First-principles data

Within DFT (r2SCAN), cubic cesium tantalate is found to have a volume of 13.9 Å³ per atom.
ThCoSi₂ (Cmcm, no. 63) was studied in DFT (r2SCAN), where its spin polarisation of the current, negative for the minority spin equals 0.0 %, its lowest plasma frequency of any direction equals 2.52 eV, its highest plasma frequency of any direction equals 4.82 eV, its resistivity times mean free path equals 14.8 10⁻¹⁶ Ω m², its resistivity times mean free path, along the best axis equals 10.9 10⁻¹⁶ Ω m² and its resistivity times mean free path, along the worst axis equals 34.8 10⁻¹⁶ Ω m².
Within a constant relaxation time in r2SCAN, NiHfS₂ (P6₃mc, no. 186) (temperature: 600, doping: 21) is found to have a Seebeck coefficient with 10²¹ electrons per cm³ at 600 K from the bands alone of -173 μV/K and a Seebeck coefficient with 10²¹ holes per cm³ at 600 K from the bands alone of 36 μV/K.
Within DFT (r2SCAN), CsLiS (P4/nmm, no. 129) is found to have a volume of 26.1 Å³ per atom.
Within an optimally tuned hybrid (PBE-based, with a spin-orbit correction), Cs2SrP6 (P6/m) is found to have a calculated excess of the least direct gap over the band gap, by the optimally tuned hybrid of 0.00 eV.
HfPtSi (Pnma) was studied in DFT (r2SCAN), where its formation energy equals -1.17 eV per atom.
Li₂MgCl₄ (Cmc2₁, no. 36) was studied in DFT-PBEsol, where its net magnetic moment equals 0.00 μB per atom.
NaMoNF₄ (Cc, no. 9) was studied in DFT (r2SCAN), where its net magnetic moment equals 0.00 μB per atom.
Tl₂(OH)Cl (P2₁/m, no. 11) was studied in vdW-DF-cx, where its calculated band gap equals 1.94 eV.
Within r2SCAN with independent particles and LDA's gap, where absorption reaches 1 per μm, Ba2CdH6 (Fm-3m) (gap: own, wavelength: 589, thickness: 500) (remark: by direct transitions alone, 0.18 eV above the indirect gap) is found to have a photon energy at which absorption reaches 1 per μm of 1.45 eV.
Within DFT (r2SCAN), Al2CO (Pmc21) is found to have a holes' distance to the next band at their edge of 0.62 eV, a least vertical distance from the electrons' band to the next, near its edge of 0.46 eV and a holes' least distance to the next band, among the states near their edge of 0.29 eV.
dinitrogen pentoxide (C2/c, no. 15) was studied in hybrid DFT (HSE06), where its calculated least direct gap equals 5.98 eV.
Ra₃Au (P3̄m1, no. 164) was studied in isotropic Eliashberg theory in PBEsol, where its superconducting temperature by isotropic Eliashberg theory equals 0.0 K.
KBa₂SbO (P4/mmm, no. 123) was studied in r2SCAN+rVV10, where its mean mass of the heavier carrier equals 0.34 mₑ.
Within hybrid DFT (HSE06), HoCuGeCl₆ (R3, no. 146) (remark: 4f levels left out) is found to have a calculated band gap of 3.86 eV.
Li₂IrTl (F4̄3m, no. 216) was studied in DFT (r2SCAN), where its net magnetic moment equals 0.00 μB per atom.
bismuth vanadate (Cmcm, no. 63) was studied in DFT-PBE, where its density equals 5.36 g/cm³, its energy above competing phases equals 29 meV/atom and its cohesive energy equals 5.35 eV/atom. Measurements on BiVO4 (pucherite, Pbcn) find a density of 6.63 g/cm³ (calculated from unit cell, X-ray).
Hg₃AsS₄Cl (P6₃mc, no. 186) was studied in DFT (r2SCAN), where its change of the mean refractive index with pressure equals 71.86 10⁻³ per GPa, its largest stress-optic coefficient equals 30.93 per TPa, its largest acousto-optic figure of merit for longitudinal sound equals 480.16 10⁻¹⁵ s³/kg and its largest Brillouin figure n⁷p²/ρv equals 2277.8 10⁻⁹ m² s/kg.
Within DFT-PBEsol, Sr₂Mg₁₇ (R3̄m, no. 166) is found to have a volume of 25.4 Å³ per atom. When Sr2Mg17 (P63/mmc) is measured, the volume is 26.19 Å³/atom (diffraction).
ScMoN₂ (P6₃/mmc, no. 194) was studied in DFT (r2SCAN), where its net magnetic moment equals 0.00 μB per atom.
Pb₃MgI₈ (R3̄m, no. 166) was studied in DFT (r2SCAN), where its field gradient Vzz at I equals -13.65 10²¹ V/m², its asymmetry η of the gradient at I equals 0.00 and its quadrupole coupling of ¹²⁷I equals 227.1 MHz.
Within DFT (r2SCAN), inverse perovskite Ca₃SnO is found to have a volume of 22.4 Å³ per atom. Experiment gives Ca3SnO (Pm-3m) a volume of 22.59 Å³/atom (diffraction).
Within r2SCAN+rVV10, K3Cu3Sb2 (R-3m) is found to have a volume of 27.4 Å³ per atom.
Within DFT (r2SCAN), CaCoH3 (Pm-3m) is found to have a volume of 8.8 Å³ per atom.
Within hybrid DFT (HSE06), KMgAs (P4/nmm, no. 129) is found to have a calculated band gap of 1.95 eV.
Within the Hubbard-I limit (on PBEsol, with multiplets scaled to measurement), YbCu₂Ge₂ (I4/mmm, no. 139) is found to have a f ion's valence in the Hubbard-I limit of 3 and an energy to bring an electron from the filled bands into the f shell, in the Hubbard-I limit of 0.1 eV.
BaAu₂H₄ (P6/mmm, no. 191) was studied in DFT (r2SCAN), where its volume equals 15.2 Å³ per atom.
C15 CaRh₂ was studied in isotropic Eliashberg theory in r2SCAN, where its superconducting temperature by isotropic Eliashberg theory equals 16.8 K. Experimentally, CaRh2 (Fd-3m) has a superconducting temperature of 6.4 K (C15).
Within DFT (r2SCAN), ZrSnN2 (R3m) is found to have a density-of-states mass of the electrons of 1.00 mₑ, an electron mass in the lightest direction of 0.39 mₑ, an electron mass in the heaviest direction of 0.73 mₑ, an electrons' distance to the next band at their edge of 2.16 eV, a density-of-states mass of the holes of 4.79 mₑ and a hole mass in the lightest direction of 0.57 mₑ.
Dy₃WO₆(BO₃) (P6₃, no. 173) was studied in DFT (r2SCAN), where its static dielectric constant equals 14.8.
Within DD-r2SCANH with spin-orbit coupling, Na4BaP2 (R-3m) is found to have an excess of the least direct gap over the band gap by DD-r2SCANH of 0.01 eV.
Within r2SCAN, of the electrons alone, at long wavelengths, SrLa₄Ti₄O₁₅ (P3c1, no. 158) is found to have a refractive index of 2.326 and a birefringence of 0.140.